According to r2SCAN+U, K2VF6 (space group C2/m) has an atomic volume of 14.2 Å³ per atom.
According to r2SCAN meta-GGA, CaNiPdP2 (space group I-4m2) has an atomic volume of 15.4 Å³ per atom.
According to r2SCAN meta-GGA, Mg2Rh2As (space group P4/mbm) has an atomic volume of 16.6 Å³ per atom.
At the r2SCAN meta-GGA level, Nb3Al2N (space group P4132) shows an atomic volume of 14.5 Å³ per atom.
According to r2SCAN+U, wurtzite MnO (space group P63mc) has an atomic volume of 13.3 Å³ per atom. Measurements on it find a volume of 13.26 Å³/atom (diffraction).
At the r2SCAN+rVV10 level, Sr2SnAsP (space group P21/m) shows an atomic volume of 30.4 Å³ per atom.
At the r2SCAN+rVV10 level, Rb4Br3F (space group P2/c) shows an atomic volume of 35.3 Å³ per atom.
According to r2SCAN+rVV10, Cs3Sn2I9 (space group P-3m1) has an atomic volume of 43.9 Å³ per atom.
According to r2SCAN meta-GGA, Mg2Rh5GaB2 (space group P4/mbm) has an atomic volume of 12.7 Å³ per atom.
According to r2SCAN meta-GGA, Mg2CuAu5 (space group Pbam) has an atomic volume of 16.6 Å³ per atom.
At the r2SCAN meta-GGA level, BaMgGa2 (space group Pnma) shows an atomic volume of 27.2 Å³ per atom.
At the r2SCAN meta-GGA level, TiFe2Pt8 (space group C2/m) shows an atomic volume of 14.8 Å³ per atom.
At the r2SCAN meta-GGA level, Li4TaO5 (space group I4/m) shows an atomic volume of 9.0 Å³ per atom.
According to r2SCAN+U+rVV10, NaV2Br8 (space group C2/m) has an atomic volume of 32.7 Å³ per atom.
According to r2SCAN+U, LiAgCoCl6 (space group C2/c) has an atomic volume of 21.0 Å³ per atom.
According to r2SCAN meta-GGA, K3Li2AlF9 (space group P-3m1) has an atomic volume of 12.0 Å³ per atom.
At the r2SCAN+rVV10 level, Li3Pm3ZrSe8 (space group R-3m) shows an atomic volume of 24.9 Å³ per atom.
According to r2SCAN meta-GGA, BaTiRuO6 (space group P312) has an atomic volume of 14.7 Å³ per atom.
At the r2SCAN meta-GGA level, Mg6ZnAl2 (space group P-62m) shows an atomic volume of 19.9 Å³ per atom.
At the r2SCAN meta-GGA level, Zr2V2GeSi (space group P4mm) shows an atomic volume of 16.6 Å³ per atom.
At the r2SCAN+rVV10 level, C2H6Cd (space group P21/c) shows an atomic volume of 9.9 Å³ per atom. When it is measured, the volume is 11.16 Å³/atom (150 K, diffraction).
At the r2SCAN meta-GGA level, BaAgAuF6 (space group C2) shows an atomic volume of 17.3 Å³ per atom.
At the r2SCAN+rVV10 level, Pd3Te4 (space group Fd-3m) shows an atomic volume of 25.0 Å³ per atom.
At the r2SCAN meta-GGA level, Zr2NbAu (space group P4/mmm) shows an atomic volume of 20.0 Å³ per atom.
At the r2SCAN+rVV10 level, Ba4AgI2Br (space group P2/m) shows an atomic volume of 40.6 Å³ per atom.
According to r2SCAN+U, Mn15O28 (space group P-1) has an atomic volume of 11.5 Å³ per atom.
According to r2SCAN+U, K2CoNpO6 (space group I4/mmm) has an atomic volume of 14.6 Å³ per atom.
According to r2SCAN meta-GGA, CaLaCuSeS2 (space group Cmcm) has an atomic volume of 23.9 Å³ per atom.
At the r2SCAN meta-GGA level, La2Ni4ZnSi3 (space group P-4m2) shows an atomic volume of 16.3 Å³ per atom.
According to r2SCAN+rVV10, Cs2GeSe4 (space group C2/m) has an atomic volume of 35.6 Å³ per atom.
According to r2SCAN meta-GGA, Cs2Ga2Sb2O7 (space group P-3m1) has an atomic volume of 20.5 Å³ per atom.
According to r2SCAN meta-GGA, Ba3Er2O5F2 (space group I4/mmm) has an atomic volume of 17.7 Å³ per atom.